First-principles data

| formula | space group | system | method | remark | result | measured |
|---|---|---|---|---|---|---|
| Cd2GeSe4 | Fmm2 | - | r2SCAN | - | V/N 29 Å3/atom | - |
| PbCs2F6 | Fm-3m | - | G0W0+BSE | - | EB of the lowest-lying direct exciton 3.088 eV; lowest optically allowed excitonic transition energy 5.638 eV; real part of the complex refractive index at 589 nm with excitonic effects 1.499 | - |
| Ir2NiCuAl2 | P4mm | - | PBEsol | - | lattice parameter along the a axis 2.966 Å; length of lattice vector c 17.21 Å; density ρ 12.29 g/cm^3; average nearest-neighbor distance 2.516 Å | - |
| Re7V2 | P-3m1 | -0.8% (0001) biaxial strain | HSE06 | - | V/N 14 Å3/atom | - |
| BiSn4Au5 | P3m1 | - | HSE06 | - | formation enthalpy 0.0 eV atom⁻¹ | - |
| Sc5PSe4 | I4/m | - | LDA | - | calculated Eg 0.0 eV | - |
| Mo3Nb2Ti | Cmmm | - | r2SCAN | - | V/N 16 Å3/atom | - |
| NbPt6Sn | P4/mmm | - | PET-OMat-S (machine-learned potential) | - | V/N 16 Å3/atom | - |
| CdTl2SiS4 | I-42m | - | PBEsol | - | mh* (harmonic average over directions) 0.697 mₑ; G_Hill 12.32 GPa; Young's modulus (Voigt–Reuss–Hill average) 33.06 GPa; C11 53.30 GPa; C12 20.77 GPa | - |
| ZrSeTe | I2_12_12_1 | - | vdW-DF3-opt2 | - | calculated minimum direct band gap 1.455 eV | - |
| BiSrRaSbO6 | F-43m | - | r2SCAN | - | formation enthalpy -2.2 eV atom⁻¹ | - |
| SrZnF4 | I41/a | - | SevenNet-l3i5 (machine-learned potential) | - | V/N 15 Å3/atom | volume = 14.42 Å³/atom (diffraction) |
| Sn2Cr3S8 | C2/m | on the lattice of Sn2Cr3Se8 | PBEsol | - | average nearest-neighbor distance 2.431 Å; mean distance between the S site and its first-shell neighbors 2.530 Å | - |
| Zr3TiO8 | P-43m | - | HSE06 | doubtful | mh* (harmonic average over directions) 2.301 mₑ | - |
| MnTlNaH6 | F-43m | - | PBEsol | not the ground state | formation enthalpy 0.1 eV atom⁻¹ | - |
| BaMg2LaNi | P4/mmm | - | SevenNet-l3i5 (machine-learned potential) | - | C44 7.17 GPa; Poisson's ratio (Voigt–Reuss–Hill average) 0.340; polycrystalline P-wave velocity 3.425 km/s; shear sound speed (polycrystalline) 1.685 km/s; elastic-constant Debye temperature TD 179.2 K | - |